| compound | symmetry | system | measured | theory | remark | result |
|---|---|---|---|---|---|---|
| BaMnIrO6 | P312 | - | - | DFT (r2SCAN) | - | V/N 14.4 A^3/atom |
| NaNb₂Se₃S | P3m1 | - | - | r²SCAN+rVV10 | - | ρ_calc 5.36 g/cm^3; cohesive energy of the solid 4.86 eV atom⁻¹; Fermi-level density of states 0.46 per eV per atom |
| Ba3TiTc2O9 | P4/mmm | double counting: following, kelvin: 600 | - | PBEsol+DMFT at 600 K | - | smaller of the magnetic-ion shares of the valence and conduction band edge states in DMFT, taken as 0 when no gap exists or a wide band sets it 62 % |
| cerium aluminum silicide CeAlSi | I4₁md | - | - | DFT-PBE | - | calculated bandgap energy 0.00 eV |
| Sr2H3Br | P-3m1 | - | - | G0W0 with the Wannier-Mott model (from r²SCAN) | - | lowest direct exciton energy (G0W0+BSE) 3.88 eV |
| FeGeO3 | Cc | - | - | r²SCAN+U | - | ΔHf -1.66 eV atom⁻¹ |
| BaLa2Hg6 | P6/mmm | - | - | DFT (r2SCAN) | - | V/N 27.8 A^3/atom |
| Heusler ScPd₂Ga | - | - | volume 15.97 Å³/atom (diffraction) | DFT (r2SCAN) | - | V/N 15.9 A^3/atom |
| BaPtO3 | Pm-3m | - | - | vdW-DF3-opt2 | - | ΔHf -1.54 eV atom⁻¹ |
| Cs2InSbCl6 | Fm-3m | - | - | hybrid DFT (HSE06) | - | calculated bandgap energy 0.74 eV |
| LiFeF3 | P-1 | - | - | DFT-PBE | - | ρ_calc 3.57 g/cm^3; energy above the lowest-energy combination of other phases 56 meV per atom; cohesive energy of the solid 4.32 eV atom⁻¹ |
| PbICl | Pnma | - | - | HSEsol | - | V/N 30.3 A^3/atom |
| magnesium zinc tantalum nitride MgZnTaN₃ | C2/m | - | - | hybrid DFT (HSE06) | - | calculated bandgap energy 2.14 eV |
| CuSi₂P₃ | Imm2 | - | - | hybrid DFT (HSE06) | - | calculated smallest valence-to-conduction band separation at the same k-point 0.29 eV; ρ_calc 3.28 g/cm^3 |
| SrEuPt2P2 | P-3m1 | - | - | DFT (r2SCAN) | - | magnetic moment per atom 1.08 μ_B/atom |
| Li₂EuSn intermetallic | Fm-3m | - | - | DFT (r2SCAN) | - | magnetic moment per atom 1.75 μ_B/atom |
| B2 YRh | Pm-3m | - | - | DFT-PBE | - | B0 109 GPa |
| sodium iridium silicide Na₃Ir₄Si₄ | I-43m | - | - | DFT-PBE | - | V/N 18.4 A^3/atom |
| SrGe(BO3)2 | P21/c | - | - | PBE0 | - | V/N 10.8 A^3/atom |
| copper manganese fluoride CuMn₂F₆ | Pca2₁ | - | - | r²SCAN+U | - | ρ_calc 4.63 g/cm^3; energy above the lowest-energy combination of other phases 18 meV per atom |
| 2H-BaMnO₃ | P6₃/mmc | - | volume 13.54 Å³/atom (diffraction) | r²SCAN+U | - | V/N 13.7 A^3/atom |
| cesium thallium oxide CsTlO₂ | R-3m | - | - | hybrid DFT (HSE06) | - | calculated bandgap energy 2.09 eV |
| lanthanum europium fluoride LaEu₂F₇ | Imm2 | - | - | DFT (r2SCAN) | the magnetic order is undecided | magnetic moment per atom 1.40 μ_B/atom |
| CoMn(TeO₃)₂ | Pmc2₁ | - | - | r²SCAN+U | - | V/N 15.5 A^3/atom |
| Cu3Fe5O12 | Im-3 | - | - | r²SCAN+U | - | calculated bandgap energy 0.00 eV |
| gadolinium scandium silicide GdScSi₂ | Pmn2₁ | - | - | DFT-PBE | - | elastic shear modulus 66 GPa; modulus of elasticity 160 GPa |
| potassium barium strontium antimonide K₂BaSrSb₂ | P-6m2 | - | - | r²SCAN+rVV10 | - | ΔHf -1.00 eV atom⁻¹ |
| NpB₂C | R-3m | - | - | DFT-PBE | - | magnetic moment per atom 0.00 μ_B/atom |
| rubidium platinum sulfide Rb₂PtS₂ | Immm | - | volume 26.33 Å³/atom (diffraction) | DFT (r2SCAN) | - | V/N 26.4 A^3/atom |
| francium potassium yttrium chloride Fr₂KYCl₆ | Fm-3m | - | - | hybrid DFT (HSE06) | - | ΔHf -2.31 eV atom⁻¹ |
| nickel iron gallium sulfide NiFeGa₂S₅ | R3m | - | - | r²SCAN+rVV10 | - | magnetic moment per atom 0.00 μ_B/atom |
| potassium copper cobalt sulfide KCuCoS₂ | I-4m2 | kelvin: 600 | - | PBEsol+DMFT at 600 K | - | magnetic-ion contribution to the states at the poorer edge of that gap 46 % |